Cr2MoO5(OH) [Pmn21] was studied in r2SCAN+U, where its V/N equals 9.7 Å3/atom.
Within r²SCAN, C15 CaPt<sub>2</sub> is found to have a D<sub>calc</sub> of 12.76 g cm⁻³, a formation energy ΔE<sub>cp</sub> relative to the most competing phases of -99 meV/atom, a cohesive energy (E<sub>coh</sub>) of 5.51 eV per atom and a total density of states (TDOS) at E<sub>F</sub> of 0.68 per eV per atom.
orthorhombic NaRb<sub>5</sub>Se<sub>3</sub> [Amm2] (gap: G0W0, wavelength: 589, thickness: 500) was studied in r2SCAN+rVV10 with independent particles and G0W0's gap, where absorption reaches 1 per μm, where its photon energy at which the absorption coefficient reaches 1 μm⁻¹ equals 3.71 eV.
matlockite-type bismuth(III) oxychloride was studied in HSE06+D3, where its calculated E<sub>g</sub> (direct) equals 4.19 eV, its D<sub>calc</sub> equals 8.03 g cm⁻³ and its formation energy ΔE<sub>cp</sub> relative to the most competing phases equals -121 meV/atom. As measured, it has a smallest direct gap of 3.5 eV (298 K, optical absorption) and a density of 7.72 g/cm³ (bismoclite).
Within r2SCAN+rVV10, tetragonal BCNiSc [P4/nmm] is found to have a net magnetic moment μ of 0.00 μB/atom.
Within r2SCAN+rVV10, monoclinic Ba<sub>3</sub>P<sub>14</sub> [C2] is found to have a calculated bandgap of 1.65 eV.
tetragonal GaRu<sub>2</sub>V [I4/mmm] was studied in r²SCAN, where its net magnetic moment μ equals 0.00 μB/atom.
Within r²SCAN, tetragonal LiP<sub>2</sub>Ru<sub>2</sub>Zn [P4mm] is found to have a net magnetic moment μ of 0.00 μB/atom.
Within r²SCAN, hexagonal AlGdSi [P-6m2] is found to have a largest site-resolved magnetic moment of 7.12 μ_B, a μ_0M_s of 0.00 T, an absolute value of the spin polarization at E<sub>F</sub> of 0.0 % and a lowest energy among non-FM spin configurations, referenced to FM of -22 meV per magnetic atom.
CrBO3 [R-3c] was studied in a test of r2SCAN+U's magnetic order (no splitting calculated), where its average altermagnetic splitting ⟨ΔE⟩ from HSE06 equals 0.000 eV.
monoclinic Li<sub>23</sub>Mn<sub>11</sub>O<sub>36</sub>Sb [C2] was studied in r2SCAN+U (remark: the magnetic order is undecided), where its net magnetic moment μ equals 0.46 μB/atom.
Within r2SCAN+rVV10, monoclinic AlNaNi<sub>2</sub>O<sub>6</sub> [C2/m] is found to have a rigidity modulus of 49 GPa and a Young's modulus of 125 GPa.
Within r2SCAN+U fit to orders, mean field, tetragonal sodium trifluoromanganate (NaMnF<sub>3</sub>) [I4/mcm] (transition: Néel) is found to have a mean-field Néel temperature T_N from energy mapping of 112 K.
MnPtO3 [Imm2] was studied in r²SCAN, where its D<sub>calc</sub> equals 9.06 g cm⁻³, its formation energy ΔE<sub>cp</sub> relative to the most competing phases equals 306 meV/atom, its cohesive energy (E<sub>coh</sub>) equals 4.59 eV per atom and its total density of states (TDOS) at E<sub>F</sub> equals 0.19 per eV per atom.
orthorhombic HfLu<sub>2</sub>O<sub>4</sub>S [Cmc2<sub>1</sub>] was studied in DD-r2SCANH with spin-orbit coupling, where its calculated bandgap equals 5.40 eV.
orthorhombic yttrium metaborate (YB<sub>3</sub>O<sub>6</sub>) [Ibam] was studied in GGA-PBE, where its calculated E<sub>g</sub> (direct) equals 5.19 eV.
PbLa2S4 [I-42d] was studied in r²SCAN, where its V/N equals 24.5 Å3/atom.
monoclinic manganic chloride (MnCl<sub>3</sub>) [C2/c] was studied in r2SCAN+U+rVV10, where its net magnetic moment μ equals 1.00 μB/atom.
trigonal CsO<sub>8</sub>P<sub>2</sub>Ru [P-3m1] was studied in r²SCAN, where its calculated bandgap equals 0.58 eV.
Li3BiSe3 [P63] was studied in GGA-PBE, where its E<sub>f</sub> equals -0.88 eV per atom.
hexagonal Cu<sub>3</sub>Ni<sub>2</sub>Y [P6/mmm] was studied in r²SCAN, where its E<sub>f</sub> equals -0.24 eV per atom.
Within HSE, cotunnite-type SrH2 [Pnma] is found to have a V/N of 14.8 Å3/atom. Experimentally, it has a volume of 14.93 Å³/atom (293 K, diffraction).
orthorhombic CaNaSb [Pnma] was studied in r2SCAN+rVV10, where its D<sub>calc</sub> equals 3.57 g cm⁻³, its formation energy ΔE<sub>cp</sub> relative to the most competing phases equals -46 meV/atom and its cohesive energy (E<sub>coh</sub>) equals 3.01 eV per atom.
Within r2SCAN+U, triclinic AgCoF<sub>6</sub> [P-1] is found to have a net magnetic moment μ of 0.25 μB/atom.